DFT results

Formula, Space group, Case, Theory, Result, observed
C2 Ge3 Si3 Zr2, "R3m, rhombohedral", -, r²SCAN, lattice constant a 3.409 Å; lattice constant c 53.34 Å; density 4.719 g/cm³; mean distance to the nearest neighbour 2.182 Å, -
Ge2Sc2O5, P-3m1, -, rVV10, hole mass (harmonic mean over directions) 1.825 m_e, -
Co1 H3 Sn1, "Cmcm, orthorhombic", under uniaxial strain of +1.5% in the [001] direction, PBE+D3(BJ), lattice constant a 3.222 Å; lattice constant b 13.18 Å; lattice constant c 4.755 Å; density 5.944 g/cm³; mean distance to the nearest neighbour 1.482 Å; shortest distance from H to its first shell of neighbours 0.919 Å, -
Li3SrGaTe4, P-43m, -, r²SCAN, volume 32 Å³ per atom, -
Nb3ZrCN3, Pm, "+2.4% biaxial strain in the (001) plane, other dimensions held", PBEsol, mean distance to the nearest neighbour 2.225 Å; shortest distance from Zr to its first shell of neighbours 2.278 Å; longest distance from Zr to its first shell of neighbours 2.324 Å, -
InTe, Fm-3m, at 3 GPa, PBE, volume 29 Å³ per atom, InTe (Fm-3m) at ambient pressure: volume = 29.22 Å³/atom (diffraction)
B2 Co1 Cr2 Mn1, "Cm, monoclinic", -, PET-OMat-S (machine-learned potential), energy of formation -0.4 eV per atom, -
yttrium niobate (YNbO₄), "P2/c, monoclinic", -, PBEsol, mean electron mass 1.78 electron masses, -
BaCaV2O6, P4/mmm, spins alternating (001) planes, PBE, volume 12 Å³ per atom, -
Sc8AlInN10, R-3m, -, PBE, density 4.674 g/cm³; mean distance to the nearest neighbour 2.240 Å; lattice constant a 3.191 Å; lattice constant c 77.51 Å; mean distance from the In site to its 6 nearest neighbours 2.316 Å, -
Bi1 Cu1 O1 Se1, "P4/nmm, tetragonal", under uniaxial strain of +0.8% in the [100] direction, PBE, energy relative to the unstrained cell 0.229 meV/atom, -
Ta4VC5, I4/mmm, -, PBE, volume 11 Å³ per atom, -
magnesium metavanadate (MgV₂O₆), "C2/m, monoclinic", -, PBE, lowest optical phonon at the zone centre (negative if imaginary) 77.72 cm⁻¹; mean electronic relative permittivity 4.045; long-wavelength refractive index (mean over directions) 2.011, -
Al2 As1 Sb1, "R3m, rhombohedral", "under biaxial strain of +1.6% in the (0001) plane, other dimensions fixed", HSE06@PBE, computed band gap 0.8 eV, -
Br1 Cl1 K2, "R3̄m, rhombohedral", under biaxial strain of -0.5% in the (0001) plane, AM05, "hole mass (harmonic mean over directions) 1.786 m_e; energy relative to the unstrained cell 0.123 meV/atom; mean in-plane stress, positive in tension -0.119 GPa", -
In1 N3 Sc1 Y1, "P3m1, trigonal", -, PBEsol, lattice constant a 3.322 Å; lattice constant c 7.950 Å; density 6.353 g/cm³; mean distance to the nearest neighbour 2.306 Å, -